When the (001) face of lanthanum gallium selenide (LaGaSe₂) (Cmcm, #63) (8.4 Å film) is calculated with DFT (PBEsol), the N(E) within ~0.2 eV of EF is 0.432 states/eV per atom.
We ran DFT (PBEsol) on a neutral V_Hg center in cesium tin mercury telluride (Cs₂SnHg₂Te₄) (P-1, #2) (36-atom cell) (remark: doubtful: a reported test of magnetic order or of stability may not show what is said of it) and found that its largest atomic shift in the host crystal is 1.464 Å.
When the (110) face of Ir-In compound IrIn₃ (Pnma, #62) (13.9 Å film) is calculated with r²SCAN+SOC (remark: doubtful: it includes the strain energy of another functional's geometry), the surface formation energy is 0.89 J m-2.
We ran vdW-DF-C09 on a neutral Sc vacancy in ScIn2N3 (Immm) (30-atom cell) (remark: doubtful) and found that its total spin moment per cell is 0.266 Bohr magnetons and its largest on-site spin moment is 0.032 Bohr magnetons.
When a neutral In_Sb center (site 1 of 2) in In₄AsSb₃ (P-1, #2) (32-atom cell) is calculated with DFT (PBEsol), the N(E) within ~0.4 eV of EF is 0.505 states/eV per atom.
When the (11-20) face of Hf-Cu compound HfCu₂ (P6/mmm, #191) (8.4 Å film) is calculated with vdW-DF3-opt2 (remark: doubtful: it includes the strain energy of another functional's geometry), the surface formation energy is 2.23 J m-2.
We ran MS1 on corundum-type titanium(III) oxide and found that its volume per atom is 10.5 A^3/atom. Measurements on it find a volume of 10.53 Å³/atom (diffraction).
When a neutral Hᵢ center in hafnium nitride (Hf₆N₅) (C2/m, #12) (33-atom cell, N-rich) is calculated with r²SCAN+SOC (remark: doubtful: it includes the strain energy of another functional's geometry), the defect formation enthalpy ΔHf is -0.18 eV.
When the Ti-Co-Ir compound Ti₂CoIr₃ (Pmn2₁, #31) is calculated with MACE-MPA-0 (machine-learned potential), the enthalpy of formation is -0.64 eV per atom.
We ran DFT (r2SCAN) on the (001) face of titanium nickel phosphide (TiNiP) (Pnma, #62) (6.9 Å film) (remark: doubtful: the cells may be in different spin or electronic states, so their differences needn't come from the stated change) and found that its work function φ is 3.73 eV.
When a neutral Au_Ge center in calcium gold indium germanide (Ca₃AuIn₃Ge₂) (P31m, #157) (27-atom cell, from the pure elements) is calculated with SevenNet-l3i5 (machine-learned potential), the defect formation enthalpy ΔHf is -0.51 eV.
We ran HSE12 on hafnium platinum sulfide (Hf₃PtS₈) (P2/m, #10) and found that its calculated energy band gap is 2.10 eV.